formula & space group & case & functional & calculated smallest direct gap [eV] & expt. \\
\hline
rhombohedral CaLaPTe & No. 160 & - & DFT-PBEsol & 1.259 & - \\
(010)-oriented monoclinic ordered Cd0.2Zn0.8Te surface & No. 8 & 4.3 Å film & hybrid DFT (HSE06) & 3.107 & - \\
orthorhombic InGa2AsSb2 & No. 44 & - & DFT (r2SCAN) & 0.295 & - \\
monoclinic Hf3Ti2S4Se6 & No. 8 & nanosheet, 2 layers & vdW-DF & 0.227 & - \\
2H-MoSSe & No. 186 & - & HSE06@PBE & 2.001 & - \\
(001)-oriented monoclinic La2CrO6 surface & No. 15 & 4.0 Å film & DFT-PBEsol & 2.558 & bulk La2CrO6 (C2/c): band gap 2.39 eV (powder, diffuse reflectance absorption edge) \\
(100)-oriented monoclinic Pb4SnSe5 surface & No. 12 & 12.4 Å film & hybrid DFT (HSE06) & 1.206 & - \\
monoclinic SrCF & No. 12 & - & hybrid DFT (HSE06) & 5.211 & - \\
(001)-oriented perovskite LuGaO3 surface & No. 62 & 10.3 Å film & HSE12s+SOC & 4.526 & - \\
CdO & - & (10-10) thin film, about 13 Å thick & DFT (r2SCAN) & 0.434 & - \\
(0001)-oriented rhombohedral LaLuO3 surface & No. 148 & 10.2 Å film & HSE12s & 3.173 & bulk LaLuO3 (perovskite, Pnma): optical gap 5.6 eV \\
In3Te2 & - & (11-20) thin film, about 9 Å thick, with Sc for the outermost In & DFT (LDA) & 0.613 & - \\
La2Hf2O5Se2 & I4/mmm & (101) surface, 4.0 Å film & hybrid DFT (HSE06) & 3.317 & - \\
monoclinic YGaI4 & No. 12 & nanosheet, 1 layer & DFT (LDA) & 1.360 & - \\
(11-20)-oriented trigonal RbGaPH surface & No. 156 & 7.9 Å film & HISS & 2.585 & - \\
(100)-oriented tetragonal Cs2GeF2Cl4 surface & No. 139 & 10.5 Å film & hybrid DFT (HSE06) & 4.620 & - \\